Calculated properties

Task: estimate the DFT (r2SCAN) result for Na5PO4Te [P4/nmm, No. 129].
Answer: volume 18.9 Å³/atom

Experiment gives USAs (P4/nmm) an ordered moment of 1.24 μB (for U, 4 K, neutron powder diffraction).
Task: estimate the DFT (PBEsol) result for USAs [P4/nmm, No. 129].
Answer: density of states within about 0.2 eV of the Fermi level 1.641 states/eV per atom, spin polarisation near the Fermi level 76.53 % and largest spin moment on one atom 1.869 μB

Task: estimate the DFT (PBEsol) result for In4B2P5Sb [P3m1, No. 156] (remark: doubtful).
Answer: density of states within about 0.4 eV of the Fermi level 0.149 states/eV per atom

Task: estimate the MACE-MPA-0 (machine-learned potential) result for NbMnRhAl [F-43m, No. 216].
Answer: shear modulus (Hill average) 71.88 GPa, Young's modulus (Hill average) 189.7 GPa, elastic constant C11 233.9 GPa, elastic constant C12 146.2 GPa, elastic constant C44 100.1 GPa and Poisson's ratio (Hill average) 0.320

Q: What does hybrid DFT (HSE06) give for Be4CdSe2Te3 [R3m, No. 160] (remark: doubtful)?
A: The mean electron effective mass is 0.23 m_e.

Q: What does DFT (r2SCAN) give for CoTe5 [Cmmm, No. 65]?
A: The lattice constant a is 3.932 Å, the lattice constant b is 15.46 Å, the lattice constant c is 5.890 Å, the density is 6.464 g/cm³ and the mean distance to the nearest neighbour is 2.781 Å.

Task: estimate the DFT (r2SCAN) result for TaTiW2Co8 [P3m1, No. 156].
Answer: density 12.43 g/cm³, mean distance to the nearest neighbour 2.443 Å, lattice constant a 4.655 Å, lattice constant c 7.606 Å and mean distance from the Ti site to its 16 nearest neighbours 2.752 Å

Q: What does r2SCAN+D3(BJ) give for C12H6S6 [C2/c] (remark: doubtful)?
A: The lattice constant a is 24.07 Å.